Calculated properties

HfPdSi(001) surface (space group Pnma), 11.4 Å thick film by PET-OMat-S (machine-learned potential) → surface energy 2.12 J/m2
YInGa$_{2}$N$_{4}$ (space group I$\bar{4}$), lead atom occupying an yttrium lattice site (PbY), 1 out of 4 by HSE06 → calculated gap between filled and empty levels 0.000 eV
Hf$_{2}$ZrSnS$_{8}$ (space group C2/m) by mBJ → calculated band gap 0.69 eV
rock salt AgCl(110) surface (space group Fm$\bar{3}$m), 9.6 Å thick film by PBEsol → surface energy 0.39 J/m2
rutile (TiO$_{2}$), phosphorus atom occupying an oxygen lattice site (PO), 1 out of 16 by HSE06 → calculated gap between filled and empty levels 1.643 eV, net spin moment of the cell 1 μB, largest spin moment on one atom 0.383 μB
Nb$_{2}$AsP(100) surface (space group Imm2), 10.1 Å thick film by PBE (remark: doubtful: it includes the strain energy of another functional's geometry) → surface energy 2.38 J/m2
hcp Cd(0001) surface, 15.9 Å thick film by SevenNet-0 (machine-learned potential) → surface energy 0.30 J/m2; vs experiment: Cd (phase not stated): mean surface energy 0.67 J/m² (573 K)
CoCuSi$_{4}$ (space group R$\bar{3}$m), neutral copper on the silicon site (CuSi) (10-fold site), 24-atom host supercell by r2SCAN+rVV10 → density of states within about 0.4 eV of the Fermi level 0.281 states/eV per atom
InGaAsSb(100) surface (space group Pmm2), 10.9 Å thick film by PBE → surface energy 0.39 J/m2
Ti$_{2}$HfCN$_{2}$ (space group P3m1), sodium atom occupying a hafnium lattice site (NaHf), 1 out of 4 by PBE → density of states within about 0.4 eV of the Fermi level 0.289 states/eV per atom
Ba$_{3}$Zr$_{2}$Nb$_{2}$O$_{12}$ (space group R$\bar{3}$m) by PBEsol → hole mass (harmonic mean over directions) 1.333 m_e
CrBr$_{3}$ (space group R$\bar{3}$), sheet, 1-layer by HSE06 → calculated band gap 3.07 eV; vs experiment: bulk CrBr3 (R-3): optical gap 1.48 eV (1.6 K, photoluminescence)
Cs$_{2}$SiCl$_{3}$F$_{3}$ (space group Fmm2) by r2SCAN → volume 26.2 Å³/atom
InGa$_{2}$AlO$_{6}$ (space group Cm), neutral aluminum on the gallium site (AlGa) (site 2 of 2), 30-atom host supercell by PBE → calculated widest gap near the Fermi level 2.122 eV, calculated gap between filled and empty levels 2.122 eV
Sb4SeTe5, neutral Te vacancy (site 2 of 3) in a sheet, 20-atom cell, from the pure elements by r2SCAN (remark: doubtful: it includes the strain energy of another functional's geometry) → formation energy 1.40 eV
ZrPt$_{3}$Si$_{4}$ (space group Pm), neutral platinum on the silicon site (PtSi) (site 4 of 4), 32-atom supercell, referenced to the pure elements by LDA (remark: doubtful: it includes the strain energy of another functional's geometry) → formation energy 0.16 eV
RuPtO$_{4}$(100) surface (space group Cmmm), 9.7 Å thick film by PBE → net magnetic moment 0.05 μB/atom
wurtzite InN(10$\bar{1}$0) surface, 6.1 Å thick film by r2SCAN+rVV10 → calculated band gap 0.76 eV; vs experiment: bulk InN (P63mc): band gap 0.7 eV (photoluminescence)
ScTaO$_{4}$(001) surface (space group C2/m), 13.0 Å thick film by PBEsol → calculated band gap 3.53 eV
Sc3Sb3Se2STe6, sheet by RPBE (remark: doubtful) → electron affinity 3.22 eV
GeSb$_{2}$Se$_{2}$Te$_{2}$ (space group R3m), neutral selenium vacancy (VSe) (6-fold site), 28-atom supercell, referenced to the pure elements by SevenNet-0 (machine-learned potential) (remark: doubtful: it includes the strain energy of another functional's geometry) → formation energy 1.38 eV
TiTa2N3 (space group I4/mmm), (001) surface, 13.0 Å film by r2SCAN → density of states within about 0.2 eV of the Fermi level 0.418 states/eV per atom
B20 FeSi(001) surface, 6.7 Å thick film by BLYP (remark: doubtful: it includes the strain energy of another functional's geometry) → surface energy 1.60 J/m2
Ag$_{3}$In(10$\bar{1}$0) surface (space group P$\bar{3}$m1), 5.2 Å thick film by rev-vdW-DF2 (remark: doubtful: it includes the strain energy of another functional's geometry) → surface energy 0.69 J/m2
Ga$_{4}$AlAs$_{5}$(010) surface (space group Cm), 4.0 Å thick film by PBEsol (remark: doubtful: it includes the strain energy of another functional's geometry) → surface energy 0.60 J/m2
InGaN$_{2}$(11$\bar{2}$0) surface (space group P3m1), 10.1 Å thick film by PET-MAD-S 1.6 (machine-learned potential) → surface energy 1.39 J/m2
Zr2Fe (space group I4/mcm), (101) surface, 4.2 Å film by PET-OMat-S (machine-learned potential) → surface energy 1.51 J/m2
NiBNBi (space group P4/nmm) by LDA → density of states within about 0.2 eV of the Fermi level 0.278 states/eV per atom
HgSiN$_{2}$ (space group R3m), neutral mercury vacancy (VHg), 28-atom host supercell by PBEsol (remark: doubtful) → density of states within about 0.4 eV of the Fermi level 0.266 states/eV per atom
SnGeO4 (space group Cmmm) by WC → volume 11.1 Å³/atom
SnPb$_{2}$CGe$_{2}$(100) surface (space group I$\bar{4}$m2), 6.2 Å thick film by rev-vdW-DF2 (remark: doubtful: it includes the strain energy of another functional's geometry) → surface energy 0.30 J/m2
MgZnO$_{2}$ (space group P$\bar{4}$m2), indium atom occupying a magnesium lattice site (InMg), doped with 12.5% indium and biaxially strained by +2% in the (001) plane by PBE → lattice constant a 3.350 Å, lattice constant c 4.516 Å, mean distance from the doped site to its 4 nearest neighbours 2.132 Å, change in volume per atom 2.488 %